{"compound": "Ba2CaWO6", "space_group": "Fm-3m", "system": "+0.8% biaxial strain in the (001) plane", "expt.": "unstrained Ba2CaWO6 (I4/m): band gap = 3.6 eV (powder, diffuse reflectance)", "method": "HSE06@PBE", "theoretical lowest direct bandgap [eV]": 4.652}
{"compound": "WMoSTe3", "space_group": "P3m1", "method": "GLLB-SC", "theoretical lowest direct bandgap [eV]": 0.797}
{"compound": "ordered W0.5Mo0.5Se2", "space_group": "P-6m2", "system": "in the WMoS4 lattice", "expt.": "unstrained W0.5Mo0.5Se2 (alloy, P63/mmc): smallest direct gap = 1.6 eV (80 K, reflectance)", "method": "r²SCAN+rVV10", "theoretical lowest direct bandgap [eV]": 1.467}
{"compound": "BiAlSb2Te6", "space_group": "R3m", "system": "+2.4% (0001) biaxial strain", "method": "r²SCAN+D3(BJ)", "theoretical lowest direct bandgap [eV]": 0.524}
{"compound": "GeSi2N4", "space_group": "Pm", "system": "ε = +2% along [010], all other strain components zero", "method": "optB88-vdW", "theoretical lowest direct bandgap [eV]": 3.858}
{"compound": "Ce2HfO6", "space_group": "P-3m1", "method": "LDA", "theoretical lowest direct bandgap [eV]": 1.698}
{"compound": "HfSnSSe3", "space_group": "P3m1", "system": "+3% biaxial strain in (0001), no Poisson relaxation", "method": "GW (G0W0@PBE)", "theoretical lowest direct bandgap [eV]": 1.622}
{"compound": "Al4Te2SeS", "space_group": "P3m1", "system": "+2% axial strain in the [1-100] direction", "method": "PBE+D3(BJ)", "theoretical lowest direct bandgap [eV]": 1.274}
{"compound": "ScNbO4", "space_group": "P-4m2", "expt.": "ScNbO4 (monoclinic wolframite-type, P2/c): band gap = 4.8 eV (powder, UV-vis diffuse reflectance)", "method": "HSE06", "theoretical lowest direct bandgap [eV]": 3.473}
{"compound": "KAsF6 (potassium hexafluoroarsenate)", "space_group": "R-3", "system": "in the RbAsF6 lattice", "method": "PBE", "theoretical lowest direct bandgap [eV]": 5.079}
{"compound": "ZnTe", "space_group": "P63mc", "system": "at 6 GPa", "expt.": "ZnTe (F-43m) at ambient pressure: band gap = 2.26 eV (298 K)", "method": "PBE", "theoretical lowest direct bandgap [eV]": 1.831}
{"compound": "MgGeO2", "space_group": "Amm2", "system": "at 5 GPa", "method": "PBE", "theoretical lowest direct bandgap [eV]": 1.379}
{"compound": "ordered GeS0.5Se0.5", "space_group": "Pmn21", "expt.": "GeS0.5Se0.5 (alloy, Pnma): smallest direct gap = 1.38 eV (polarised absorption and photoreflectance)", "method": "TASK", "theoretical lowest direct bandgap [eV]": 1.651}
{"compound": "GaAl2As3", "space_group": "I-4m2", "system": "-1% biaxial strain in the (001) plane", "method": "GW (G0W0@PBE)", "theoretical lowest direct bandgap [eV]": 2.025}
{"compound": "ordered In1.5Al0.5O3", "space_group": "R3", "method": "HSE06", "theoretical lowest direct bandgap [eV]": 3.469}
{"compound": "ZnTlGaO4", "space_group": "R3m", "method": "PBE0", "theoretical lowest direct bandgap [eV]": 2.439}
{"compound": "Sn2GeSiO8", "space_group": "C2", "system": "-1.5% axial strain in the [100] direction", "method": "mBJ", "theoretical lowest direct bandgap [eV]": 4.771}
{"compound": "Na2WO4", "space_group": "Fd-3m", "system": "at 20 GPa", "method": "PBE", "theoretical lowest direct bandgap [eV]": 5.291}
{"compound": "MgSn5O6", "space_group": "Cm", "method": "PBE", "theoretical lowest direct bandgap [eV]": 1.675}
{"compound": "ordered GaP0.5As0.5", "space_group": "Cm", "expt.": "GaP0.5As0.5 (alloy, F-43m): smallest direct gap = 2.04 eV (polycrystal, 1e+17 carriers per cm³, 300 K, electroreflectance)", "method": "GW (G0W0@PBEsol)", "theoretical lowest direct bandgap [eV]": 1.594}
{"compound": "YSc2InN4", "space_group": "P2/m", "system": "+1.5% shear strain between [100] and [010]", "method": "HSE06", "theoretical lowest direct bandgap [eV]": 1.849}
{"compound": "Sr2NBr (strontium nitride bromide)", "space_group": "R-3m", "method": "HSE06@PBE", "theoretical lowest direct bandgap [eV]": 2.970}
{"compound": "In2Ga3AlN6", "space_group": "P3m1", "method": "HSE06@PBE", "theoretical lowest direct bandgap [eV]": 1.622}
{"compound": "wurtzite silicon carbide", "system": "-0.8% (10-10) biaxial strain", "expt.": "unstrained SiC (3C, F-43m): smallest direct gap = 6.0 eV (298 K)", "method": "PBE+D3", "theoretical lowest direct bandgap [eV]": 3.918}
{"compound": "cubic titanium dioxide", "space_group": "Fm-3m", "expt.": "TiO2 (anatase, I41/amd): smallest direct gap = 3.5 eV", "method": "HSE06", "theoretical lowest direct bandgap [eV]": 3.260}
{"compound": "h-boron nitride", "system": "-0.5% (0001) biaxial strain", "expt.": "BN (hexagonal layered, P63/mmc): smallest direct gap = 6.36 eV (film, 300 K, photocurrent excitation spectroscopy)", "method": "GW (G0W0@PBE)", "theoretical lowest direct bandgap [eV]": 4.980}
{"compound": "cubic perovskite barium stannate", "expt.": "smallest direct gap = 3.57 eV (cubic perovskite, single crystal, 300 K, STEM-EELS)", "method": "PBE", "theoretical lowest direct bandgap [eV]": 1.436}
{"compound": "BaCu2S2", "space_group": "I4/mmm", "system": "-2% axial strain in the [100] direction", "expt.": "unstrained BaCu2S2 (α, Pnma): band gap = 2.3 eV", "method": "PBE+D3", "theoretical lowest direct bandgap [eV]": 0.259}
{"compound": "Na4SiGeO6", "space_group": "Cm", "system": "P = 6 GPa", "method": "PBEsol0", "theoretical lowest direct bandgap [eV]": 6.288}
{"compound": "HfSiC2", "space_group": "P63mc", "method": "HSE06@PBE", "theoretical lowest direct bandgap [eV]": 1.895}
{"compound": "BaTiF6 (barium hexafluorotitanate)", "space_group": "R-3", "method": "PBEsol", "theoretical lowest direct bandgap [eV]": 4.825}
{"compound": "PbSnF2Cl2", "space_group": "P4mm", "method": "HSE06@PBE", "theoretical lowest direct bandgap [eV]": 4.150}